We ran r2SCAN+SOC on Ag2Pt3 (space group R-3m, No. 166) (remark: doubtful: it includes the strain energy of another functional's geometry) and found that its ΔEf is -0.03 eV per atom.
We ran DFT-PBEsol on a CaPZn(0 0 1) slab (space group C2/m, No. 12) (slab thickness = 6.3 Å) and found that its electron affinity (EA) is 2.14 eV.
When a MnN2Ni(1 1 0) slab (space group I-42d, No. 122) (slab thickness = 6.0 Å) is calculated with DFT-HSE06, the electronic DOS in a window of about ±0.2 eV centered on the Fermi energy is 0.171 states/eV per atom.
We ran DFT-r2SCAN on Sr_Ca (14-fold site) in Ca9O2Sn3 (space group P-3m1, No. 164) (1 out of 18) and found that its substitution energy is 0.26 eV.
When a neutral Zr vacancy (site 2 of 4) in HfZr5N3 (space group Cmmm) (36-atom cell, from the pure elements) is calculated with PET-OMat-S (machine-learned potential), the formation enthalpy is 3.62 eV.
We ran r2SCAN+D3(BJ)-ATM on Sn_Si in Cr3Si-type trimolybdenum silicide (1 out of 8) and found that its electronic DOS in a window of about ±0.4 eV centered on the Fermi energy is 0.468 states/eV per atom.
We ran DFT-HSE06 on Zr_Ca in CaS2Y (space group P6_3/mmc, No. 194) (1 out of 8) (remark: doubtful: the average over energy may be far from the value at the Fermi level itself, and can even change the other way) and found that its electronic DOS in a window of about ±0.4 eV centered on the Fermi energy is 0.302 states/eV per atom.
We ran PBEsol+D3(BJ) on a neutral Cu vacancy in chalcopyrite CuGaTe2 (space group I-42d) (32-atom cell, from the pure elements) (remark: doubtful: it includes the strain energy of another functional's geometry) and found that its formation enthalpy is 0.00 eV.
When N5Nb4 (space group I4/m, No. 87) is calculated with DFT-PBEsol, the ΔEf is -1.22 eV per atom.
When Hf_Ti in MAX-phase CGaTi2 (1 out of 16) is calculated with WC, the electronic DOS in a window of about ±0.4 eV centered on the Fermi energy is 0.386 states/eV per atom.
When an O4PdSr2(0 1 0) slab (space group Pbam, No. 55) (slab thickness = 9.8 Å) is calculated with DFT-r2SCAN, the surface energy γ is 1.60 J/m^2.
When an ordered Ge0.75Si0.25(0 1 0) slab (space group Pmc2_1, No. 26) (13.7-Å-thick slab passivated with hydrogen) is calculated with DFT-r2SCAN, the computed Eg^dir is 0.882 eV.
We ran DFT-HSE06 on Va_P× in MoNiP2Sr (space group I-4m2, No. 119) (vs. pure elements, 25 atoms/cell) (remark: doubtful: it includes the strain energy of another functional's geometry) and found that its formation enthalpy is 4.18 eV.
We ran MACE-MPA-0 (machine-learned potential) on a neutral H interstitial in CsKPdH4 (space group I-4m2) (56-atom cell, from the pure elements) and found that its formation enthalpy is 0.42 eV.
When an In3Mg8(1 1 0) slab (space group C2/m, No. 12) (slab thickness = 8.1 Å) is calculated with DFT-HSE06, the electron work function is 3.41 eV.
When an AlInSc(11-20) slab (space group P-6m2, No. 187) (slab thickness = 13.9 Å) is calculated with DFT-r2SCAN, the mean distance to the closest neighbouring atom is 2.842 Å, the height difference between the highest and lowest nuclei in the film is 12.21 Å and the minimum nearest-neighbour distance is 2.687 Å.
We ran HSE12 on CoFe3Ta4V4 (space group P4/nbm, No. 125) (remark: doubtful: the cell isn't fully relaxed) and found that its computed energy band gap is 0.00 eV.
We ran DFT-PBEsol on Sb_Cr in CrMnPd6 (space group P4/mmm, No. 123) (1 out of 4) and found that its electronic DOS in a window of about ±0.4 eV centered on the Fermi energy is 1.055 states/eV per atom, its DOS spin polarization near EF is 34.19 %, its total spin moment per cell is 24.95 μB and its maximum local spin moment is 3.910 μB.
When ScCo6Ge4Si2 (space group P6/mmm) is calculated with PET-OMat-S (machine-learned potential), the stiffness matrix element C44 is 78.18 GPa, the ν (Hill average) is 0.262, the polycrystalline longitudinal sound velocity is 6.320 km/s, the vt (polycrystal) is 3.588 km/s and the Debye temperature from elastic wave velocities is 507.4 K.
When GaSb3Zr2 (space group P-4m2, No. 115) is calculated with DFT-r2SCAN, the cell parameter a is 3.929 Å and the c lattice constant is 8.781 Å.
When the (0 1 0) surface plane of artroeite (AlF3H2O2Pb) (slab thickness = 11.6 Å) is calculated with DFT-r2SCAN, the electron affinity (EA) is 2.55 eV.
We ran DFT-PBEsol on Cs4CrSeS3 (space group Cm) and found that its atomic volume is 36.2 Å³ per atom.
We ran PET-OMat-S (machine-learned potential) on Cs2PtF6 (space group Fm-3m) and found that its atomic volume is 22.0 Å³ per atom.
We ran DD-RSH-CAM on C substituting for N in GaAl3N4 (space group I-42m) (1 in 20) and found that its computed electronic gap between occupied and empty levels is 2.456 eV, its total spin moment per cell is 1 μB and its maximum local spin moment is 0.467 μB.
We ran DFT-r2SCAN on P_As in AsInS (space group P2_1/m, No. 11) (1 out of 8) and found that its substitution energy is 0.22 eV.
We ran DFT-HSE06 on In2N3Sc (space group Cc, No. 9) and found that its computed widest gap in the density of states around EF is 2.309 eV and its computed electronic gap between occupied and empty levels is 2.309 eV.
When a CaCu2GaGe(0 1 0) slab (space group Imm2, No. 44) (slab thickness = 12.2 Å) is calculated with DFT-HSE06, the computed energy band gap is 0.00 eV.
We ran DFT (LDA) on a Co2Mn3(0 0 1) slab (space group C2/c, No. 15) (slab thickness = 8.7 Å) (remark: doubtful) and found that its electronic DOS in a window of about ±0.2 eV centered on the Fermi energy is 1.454 states/eV per atom, its DOS spin polarization near EF is -2.36 % and its maximum local spin moment is 3.248 μB.
We ran DFT-r2SCAN on a Cu8P(1 0 0) slab (space group I4/mmm, No. 139) (slab thickness = 15.1 Å) and found that its electronic DOS in a window of about ±0.2 eV centered on the Fermi energy is 0.335 states/eV per atom.
When In substituting for Mg in BaMgPdZn (space group R3m) (1 in 8) is calculated with MS1, the electronic DOS in a window of about ±0.4 eV centered on the Fermi energy is 0.538 states/eV per atom.
When vanadium sesquioxide (space group C2/m, No. 12) is calculated with DFT-PBEsol, the atomic volume is 9.2 Å³ per atom. Measurements on V2O3 (R-3c) find a volume of 9.91 Å³/atom (diffraction).
When CuSi4Ti4 (space group C2/m, No. 12) is calculated with DFT-r2SCAN, the ΔEf is -0.72 eV per atom.